First-principles data

crystal  space group  case  theory  remark  volume [Å³/atom]  measured
Au$_{4}$BSi  C2/m  -  r2SCAN  -  17  -
La$_{2}$O$_{3}$  Pnma  (100)-plane biaxial strain: -0.5%  PBEsol  -  15  unstrained La2O3 (Ia-3): volume = 18.62 Å³/atom (diffraction)
TaTiO$_{4}$  P2/c  -  r2SCAN  -  11  -
ordered Hf$_{0.5}$Ti$_{0.5}$Au  C2/m  -  PBEsol  doubtful: it relaxed to a cell whose proportions differ from the given one's by over 8%  18  -
Hg3Zn3Se4Te2  Cm  +0.8% biaxial strain in the (100) plane  r2SCAN  -  28  -
Ba3ZrTiRuO9  Amm2  -  r2SCAN  -  13  -
C$_{5}$H$_{4}$N$_{2}$Se$_{2}$  P2$_{1}$/m  P = 1 GPa  optPBE-vdW  -  12  -
Co$_{3}$Fe$_{2}$Mn$_{3}$  Pmm2  -  SevenNet-l3i5 (machine-learned potential)  -  11  -